Within PBEsol, In2O2Sr2Te3 (space group C2/m) is found to have a volume of 25.3 Å³/atom.

Within PBEsol, trigonal silver fulminate (AgCNO) (space group R-3) is found to have a volume of 16.7 Å³/atom. Experimentally, it has a volume of 16.27 Å³/atom (diffraction).

Within HSE06, Ca2NiRhZn (space group Imm2) (at a pressure of 6 GPa) is found to have a lowest optical phonon at the zone centre (negative if imaginary) of 119.5 cm⁻¹.

NbW (space group Cmmm) was studied in r²SCAN, where its bulk modulus equals 245 GPa.

wurtzite BP (uniaxial strain ∥ [0001]: -1.6%) was studied in GFN1-xTB (tight binding), where its volume equals 11.8 Å³/atom. When unstrained BP (F-43m) is measured, the volume is 11.68 Å³/atom (diffraction).

Al4InP5 (space group Cm) was studied in PBEsol, where its volume equals 21.3 Å³/atom.

Nb8TaW3 (space group C2/m) was studied in PBEsol, where its density equals 12.03 g/cm³, its mean distance to the nearest neighbour equals 2.775 Å, its lattice constant a equals 9.129 Å, its lattice constant b equals 9.146 Å, its lattice constant c equals 5.381 Å and its β of the conventional cell equals 115.0 °.

Within HSE06, AuB4 (space group R-3m) is found to have a theoretical band gap of 0.00 eV.

Within optB88-vdW, Br4FeNa2 (space group Cmmm) is found to have a net magnetic moment of 0.57 μB/atom.

Within PET-OMAD-S (machine-learned potential), PtSbY (space group F-43m) (uniaxial strain ∥ [111]: -1.5%) is found to have a volume of 23.1 Å³/atom. In experiments on unstrained PtSbY (F-43m), the volume is 23.05 Å³/atom (diffraction).

Within rVV10, YClBr2 (space group C2/m) (+2.25% biaxial strain in the (001) plane, other dimensions held) (remark: without LO-TO splitting) is found to have a highest zone-center phonon frequency of 250 cm-1.

Within GAM, AlO3Ti (space group R-3) (biaxial ε∥ = +0.5%, (0001) plane) is found to have a net magnetic moment of 0.20 μB/atom.

Within PET-OMat-S (machine-learned potential), Mg3Mn3Se4Te2 (space group P3m1) (remark: not the ground state) is found to have a shear modulus (Hill average) of 12.06 GPa, a Young's modulus (Hill average) of 32.96 GPa, an elastic constant C11 of 59.55 GPa, an elastic constant C12 of 31.64 GPa, an elastic constant C13 of 30.45 GPa and an elastic constant C33 of 67.38 GPa.

Within HSE06, NbRh (space group P4/mmm) (biaxial ε∥ = +0.8%, (100) plane) is found to have a density of states within about 0.2 eV of the Fermi level of 0.695 states/eV per atom, a mean Fermi velocity of 7.140 10⁵ m/s, an energy relative to the unstrained cell of 3.212 meV/atom and a mean in-plane stress, positive in tension of 4.022 GPa.

Hf6InN2Sc (space group Amm2) was studied in PBEsol, where its volume equals 17.8 Å³/atom.

Within MS0, InMg2Rh3 (space group Cmmm) is found to have a formation energy of -0.54 eV/atom.

Within PET-OMat-S (machine-learned potential), BLaPtRh2 (space group P4/mmm) is found to have a bulk modulus of 165 GPa.

Pt3Rh (space group Pm-3m) (at 2 GPa) was studied in r²SCAN, where its volume equals 14.8 Å³/atom.

In3NbO4 (space group Imm2) was studied in r²SCAN, where its lowest optical phonon at the zone centre (negative if imaginary) equals 41.02 cm⁻¹, its mean electronic relative permittivity equals 7.371 and its long-wavelength refractive index (mean over directions) equals 2.715.

Cd3S2Te2Zn (space group Fmm2) was studied in PBEsol, where its formation energy equals -0.49 eV/atom.

Within r²SCAN, BeAg2SiO4 (space group I-4) is found to have a density of 5.924 g/cm³, a mean distance to the nearest neighbour of 1.831 Å, a lattice constant a of 4.866 Å, a lattice constant c of 7.502 Å and a mean distance from the Si site to its 4 nearest neighbours of 1.636 Å.

CLaSi2Ti2 (space group P4/mmm) (using the LaV2Si2C cell parameters) was studied in HSE06, where its density of states within about 0.2 eV of the Fermi level equals 0.275 states/eV per atom.

Within PET-MAD-S 1.6 (machine-learned potential), LaLuO3 (space group Pnma) (biaxial ε∥ = -1%, (001) plane) is found to have an energy relative to the unstrained cell of 2.135 meV/atom and a mean in-plane stress, positive in tension of -2.402 GPa.

AgIn2LaZn (space group I4mm) was studied in r²SCAN, where its theoretical band gap equals 0.00 eV.